Simulation summary

When Ti2AlC MAX phase (ε_biax = +1.5% in the (10-10) plane) is calculated with optPBE-vdW, the volume is 14.4 Å3/atom.
When Ni2GaSnAl (space group P2_1/m) is calculated with LDA (remark: doubtful: it includes the strain energy of another functional's geometry), the energy relative to the P2/m ordering is 4.304 meV per atom.
We ran optB88-vdW on C2H9N4O4P (space group Cc) (remark: doubtful) and found that its mh* (harmonic average over directions) is 5.715 m_e.
We ran MS-B86bl on Sr4GaSi3 (space group Pmm2) (+0.5% uniaxial strain along [001]) and found that its DOS within ~0.2 eV of EF is 0.286 states/eV per atom.
We ran HSE06 on BaNi4O7 (space group P6_3/m) (lattice fixed to that of BaFe4O7) (remark: doubtful) and found that its magnetization M is 0.33 μ_B/atom.
We ran PBEsol on BaFe4O7 (space group P63/m) (+2.25% uniaxial strain along [1-100]) (remark: not the ground state; doubtful) and found that its elastic strain energy is 2.237 meV per atom and its uniaxial tensile stress (negative in compression) is 2.649 GPa.
We ran MACE-MPA-0 (machine-learned potential) on ZnMnPd6 (space group P4/mmm) and found that its Hill-averaged shear modulus GH is 48.82 GPa, its E_VRH is 131.0 GPa, its c11 is 171.8 GPa, its c12 is 121.6 GPa, its c13 is 120.9 GPa and its c33 is 170.2 GPa.
We ran vdW-DF2 on beta-zirconium (remark: doubtful: the cell is unstable against strain in DFT) and found that its c11 is 77.21 GPa, its c12 is 88.75 GPa and its c44 is 31.66 GPa.
When SrNb2O5 (space group Cmmm) is calculated with HSE06, the calculated band gap is 0.00 eV.
When InSb (indium monoantimonide) (space group P4_2/mnm) is calculated with r2SCAN, the volume is 37.2 Å3/atom. Measurements on InSb (F-43m) find a volume of 33.98 Å³/atom (diffraction).
When C7H11NO5 (space group P-1) (under uniaxial strain of +1% in the [010] direction) is calculated with r2SCAN (remark: doubtful), the mh* (harmonic average over directions) is 6.750 m_e.
We ran EV93 on C6H18SSi2 (space group C2/c) and found that its average electron effective mass is 0.59 m_e.
We ran MGGAC on TaRh (space group Pm-3m) and found that its R at 589 nm is 39.37 %, its real part of the complex refractive index at 589 nm is 1.551, its imaginary refractive index (589 nm) is 1.930, its real part of the complex refractive index at 193 nm is 1.381 and its imaginary refractive index (193 nm) is 3.046.
We ran PBEsol on Ti4InAs3 (space group P6_3/mmc) and found that its E_f is -0.71 eV atom⁻¹.
We ran r2SCAN on IrCuCdGa (space group I-4m2) (remark: doubtful) and found that its density is 12.16 g/cc.
When AgPSe (space group Pnma) (ε_biax = -0.8% in the (001) plane) is calculated with MACE-MPA-0 (machine-learned potential), the volume is 23.0 Å3/atom.
When In2BSbAs2 (space group Imm2) is calculated with SevenNet-l3i5 (machine-learned potential), the Hill-averaged shear modulus GH is 14.56 GPa, the E_VRH is 39.72 GPa, the Poisson's ratio (Hill) is 0.363, the empirically estimated Vickers hardness is 2.199 GPa, the speed of sound (longitudinal, polycrystalline) is 3.513 km/s and the aggregate shear-wave velocity VS is 1.627 km/s.
We ran HSE06 on ordered Ta1.75Nb0.25Au (space group I4mm) and found that its DOS within ~0.4 eV of EF is 0.510 states/eV per atom.
When Pt5Ni3 (space group P4/mmm) (FM) is calculated with r2SCAN, the DOS within ~0.4 eV of EF is 0.963 states/eV per atom, the near-EF spin polarization is -49.73 % and the maximum spin magnetic moment on a single atom is 1.008 μ_B.
When Ti3Si4C7 (space group R3m) (at 1.5 GPa) is calculated with r2SCAN, the lowest photon energy hν with α ≥ 10 μm⁻¹ is 1.529 eV, the R at 589 nm is 33.78 %, the real part of the complex refractive index at 589 nm is 3.596, the imaginary refractive index (589 nm) is 0.774, the real part of the complex refractive index at 193 nm is 2.530 and the imaginary refractive index (193 nm) is 1.530.
When Sn2ZrSe5Te (space group P3m1) is calculated with r2SCAN+rVV10, the DOS within ~0.2 eV of EF is 0.133 states/eV per atom.
When Cs2PdBi2 (space group Cmcm) is calculated with PBEsol (remark: doubtful), the mh* (harmonic average over directions) is 1.010 m_e.
We ran rev-vdW-DF2 on ordered Zn0.5Hg0.5Se (space group P2_1/m) (remark: without LO-TO splitting) and found that its highest optical phonon frequency at Γ is 237 cm-1.
We ran PBEsol on NaCl3 (sodium trichloride) (space group R-3m) and found that its density is 1.845 g/cc, its mean distance to the closest neighbouring atom is 2.409 angstrom, its cell length a is 4.359 angstrom, its lattice parameter c is 21.23 angstrom and its average distance from the Na site to its 6 nearest neighbors is 2.817 angstrom.